Computed values

compound  space group  system  functional  remark  result  measured
RbAlF4 (rubidium tetrafluoroaluminate)  P4/mbm  -  HSE06@PBE  -  theoretical Eg 9.5 eV  -
Ca2Ag3Ga3  Pm  under biaxial strain of +3% in the (010) plane  DFT (PBE)  -  density of states N(E) averaged over approximately EF ± 0.2 eV 0.495 states/eV per atom; total energy per atom referenced to zero strain 9.448 meV per atom; half-trace of the in-plane stress tensor (compression negative) 2.272 GPa  -
SnGeSeTe  R3m  -  DFT-LDA  -  formation enthalpy -0.2 eV atom⁻¹  -
CdZn2Al2O6  R3m  -  MACE-MPA-0+D3(BJ) (machine-learned potential)  -  polycrystalline shear modulus in the Voigt-Reuss-Hill approximation 41.71 GPa; isotropic Young's modulus in the Voigt–Reuss–Hill (VRH) scheme 115.0 GPa; elastic tensor component C11 206.8 GPa; elastic tensor component C12 132.7 GPa; elastic tensor component C13 109.5 GPa; elastic tensor component C33 318.1 GPa  -
TiSi2O6  C2  under biaxial strain of +2% in the (100) plane  DFT (PBEsol)  -  hole effective mass (harmonic mean over directions) 2.487 m₀  -
YAl2Si2  P-3m1  at 2 GPa  SevenNet-0 (machine-learned potential)  -  average volume per atom 20 Å^3/atom  YAl2Si2 (P-3m1) at ambient pressure: volume 20.06 Å³/atom (diffraction)
C14 HfFe2  P63/mmc  at the lattice parameters of TiFe2  DFT (PBE)  -  net spin moment 0.8 Bohr magnetons per atom  unstrained HfFe2 (Fd-3m): saturation moment per atom 1.12 μB (4.2 K, saturation magnetization)
Cu2AuCl3  P-3m1  -  DFT (PBEsol)  doubtful  density of states N(E) averaged over approximately EF ± 0.2 eV 0.203 states/eV per atom  -